crystal; symmetry; case; functional; remark; theoretical VBM–CBM gap [eV]; experiment
indium(II) selenide; C2/m; -; sX-LDA; -; 0.8; InSe (R3m): band gap = 1.35 eV (at an unstated temperature, from exciton peaks in transmission)
C1b NiMnSb; -; -; DFT (LDA); -; 0.0; band gap = 0 eV (C1_b half-Heusler, metallic, no gap)
Ga4AlN2P3; R3m; (11-20) surface plane, thickness t = 5.4 Å; HSE12s; -; 1.6; -
Rb4TeSSe4; Cm; -; DSH; -; 2.3; -
CaO3; Aea2; -; DFT-HSE06; -; 4.8; -
ordered ZnSe0.2Te0.8; I-4m2; (100) surface plane, thickness t = 6.4 Å; DFT-HSE06; -; 2.4; -
NbPtNi4; F-43m; -; DFT-r2SCAN; -; 0.0; -
Sb16Te5Se; P2/m; -; r2SCAN+rVV10; -; 0.0; -
Y3ScIr4; P4/mmm; -; DFT-HSE06; -; 0.0; -
ordered Hf0.5Zr0.5NbSe3Te; Pm; -; DFT-PBEsol; -; 0.0; -
MgRhSb; F-43m; (110) surface, 10.9 Å film; DFT-r2SCAN; -; 0.0; -
TaGeSb; -; film, in (100) orientation,, approximately 7 Å thick, indexed in the ordered unit cell, with V on the outermost Ta sites; DFT-HSE06; -; 0.0; -
elemental selenium; C2/c; -; rev-vdW-DF2; -; 0.0; Se (P3121): band gap = 1.85 eV
ThCr2Si2-type NpFe2Ge2; -; -; PBEsol+SOC; doubtful; 0.0; -
Fe3Pt2Pd; -; (101) film, about 10 Å thick ({301} on the underlying tetragonal axes), with Ag for the outermost Pt; DFT (LDA); -; 0.0; -
Pd5PtCu4; P2/m; -; MS1; -; 0.0; -
BaMg2As2; I4/mmm; (100) surface plane, thickness t = 8.6 Å; DFT-r2SCAN; -; 0.8; -
L12 ScRh3; -; (311) surface plane, thickness t = 7.0 Å; HISS; -; 0.0; -
MgScZrIr; F-43m; (110) surface plane, thickness t = 18.8 Å; SCAN+rVV10; -; 0.0; -
Ca2BiSb; R3m; (11-20) surface plane, thickness t = 7.3 Å; DFT-HSE06; -; 0.2; -
ordered SnSe0.75S0.25; Cm; -; DFT (LDA); -; 0.3; SnSe0.75S0.25 (alloy, Pnma): band gap = 0.94 eV (300 K)
IrPtPd2Ge4; Pm; -; DFT-HSE06; -; 0.0; -
ZrNbFe2As2; Pmn21; -; HSE03; -; 0.0; -
Au4Sn2Bi3; C2/m; -; HSE12s; -; 0.0; -
alpha-zirconium nitride iodide; -; -; rev-vdW-DF2; -; 1.2; -
SrCaPtAu; F-43m; (110) surface plane, thickness t = 5.1 Å; TM; -; 0.0; -
Sc4ZrZn; P4/mmm; (110) surface, 9.1 Å film; vdW-DF-C09; -; 0.0; -
LaNbPO; P4/nmm; (100) surface plane, thickness t = 8.0 Å; DFT-HSE06; -; 0.0; -
Pd3In; P63/mmc; (0001) surface plane, thickness t = 6.8 Å; HISS; -; 0.0; -
Sc2Cu2Zn3; C2/m; (100) surface plane, thickness t = 8.3 Å; DFT-HSE06; -; 0.0; -
Pd3CuZn; Cmcm; (001) surface plane, thickness t = 6.1 Å; r2SCAN+SOC; -; 0.0; -
Ni2SnSb; -; film, in (010) orientation,, approximately 10 Å thick, indexed in the ordered unit cell, with Ge on the outermost Sn sites; DFT-PBEsol; -; 0.0; -